DFT results

HSE06 gives orthorhombic lanthanum tungsten nitride (LaWN₃) (space group Pmc2₁, no. 26) a theoretical band gap of 1.1 eV. As measured, LaWN3 (R3c) has a band gap of 1.2 eV (powder).

HSE06 predicts that tetragonal HfCr₂N (space group P4/nmm, no. 129) has a theoretical band gap of 0.0 eV.

r²SCAN gives tetragonal Ag₂CuSbS₄ (space group I-42m, no. 121) (remark: doubtful: the gap is so narrow that the bands may be crossed or inverted) a theoretical band gap of 0.0 eV.

HSE06 predicts that rhombohedral BeHgZn₂S₄ (space group R3m, no. 160) has a theoretical band gap of 2.0 eV.

r2SCAN+SOC predicts that tetragonal Ga₂Al₃Sb₅ (space group I-4m2, no. 119) has a theoretical band gap of 0.8 eV.

HSE06 predicts that Fr2AgBiBr6 (space group Fm-3m) has a theoretical band gap of 2.2 eV.

HSE06 predicts that orthorhombic perovskite MgTiO3 (space group Pnma) has a theoretical band gap of 4.0 eV. In the lab, MgTiO3 (geikielite, R-3) shows a band gap of 3.7 eV.

HSE06 predicts that monoclinic Sr₆Ir₃ZnCd₂ (space group Cm, no. 8) has a theoretical band gap of 0.0 eV.

r²SCAN gives cubic CaSn₃Te₄ (space group Pm-3m, no. 221) a theoretical band gap of 0.3 eV.

evGW0@r2SCAN gives trigonal SrZrSeO₆ (space group P312, no. 149) a theoretical band gap of 4.6 eV.

HSE06 gives tetragonal AlB₂N₃ (space group I-4m2, no. 119) (at a pressure of 3 GPa) a theoretical band gap of 4.7 eV.

PBEsol gives tetragonal Nb₇Pt (space group I4/mmm, no. 139) a theoretical band gap of 0.0 eV.

r2SCAN+SOC gives monoclinic Hf₂ZrC (space group C2/m, no. 12) a theoretical band gap of 0.0 eV.

HSE06+D3(BJ) gives Sb2O3 (space group P-1) a theoretical band gap of 4.1 eV. Experiment gives Sb2O3 (senarmontite, Fd-3m) a band gap of 4.2 eV.

HSE06 predicts that orthorhombic ScTiRh₄Ge₄ (space group Cmmm, no. 65) has a theoretical band gap of 0.0 eV.

TASK gives orthorhombic PbSnSe₂ (space group Pmmn, no. 59) a theoretical band gap of 0.6 eV.

r²SCAN gives monoclinic Ba₂CdB₂O₆ (space group C2/m, no. 12) (+3% strain along the [010] axis, no transverse cell relaxation) a theoretical band gap of 3.9 eV.

HISS+SOC predicts that triclinic Cu₂Hg₂Sc₂TeS₅ (space group P1, no. 1) has a theoretical band gap of 1.9 eV.

PBEsol predicts that monoclinic magnesium metavanadate (MgV₂O₆) (space group C2/m, no. 12) has a theoretical band gap of 2.5 eV.

HSE06 predicts that pyrite-type cadmium peroxide has a theoretical band gap of 3.1 eV.

HSE06 predicts that Na5Li3S4 (space group Pm) has a theoretical band gap of 3.7 eV.

HSE06 predicts that rhombohedral magnesium nitride (Mg₃N₂) (space group R-3c, no. 167) (+1% strain along the [0001] axis, no transverse cell relaxation) has a theoretical band gap of 2.3 eV. In experiments on unstrained Mg3N2 (Ia-3), the band gap is 2.8 eV.

DD-r2SCANH predicts that Ge2N2O (space group Cmc21) has a theoretical band gap of 5.4 eV.

r²SCAN gives trigonal ScTi₂N₃ (space group P-3m1, no. 164) a theoretical band gap of 0.0 eV.

HSE06 gives Si3Te4 (space group R-3m) a theoretical band gap of 0.0 eV.

rev-vdW-DF2 gives monoclinic BAl₂N₃ (space group Cc, no. 9) ((100) in-plane biaxial strain of -1%) a theoretical band gap of 3.0 eV.

HSE06 predicts that Hf3CN2 (space group P-62m) (on the lattice of Nb3CN2) has a theoretical band gap of 0.0 eV.

HSE06 gives rhombohedral Cd₄SSe₂Te (space group R3m, no. 160) ((10-10) in-plane biaxial strain of +1%) a theoretical band gap of 0.7 eV.

rVV10 gives hexagonal LaSiAl (space group P6₃/mmc, no. 194) a theoretical band gap of 0.0 eV.

LDA (VWN) predicts that tetragonal AuAgIn₄ (space group P4/mmm, no. 123) has a theoretical band gap of 0.0 eV.

HSE06 gives trigonal MgCd₂S₃ (space group P-3m1, no. 164) (-1.5% (0001) biaxial strain, out-of-plane dimension fixed) a theoretical band gap of 1.9 eV.

MS0 predicts that monoclinic K₂CdBr₂Cl₂ (space group C2/m, no. 12) ((001) in-plane biaxial strain of -0.75%) has a theoretical band gap of 4.0 eV.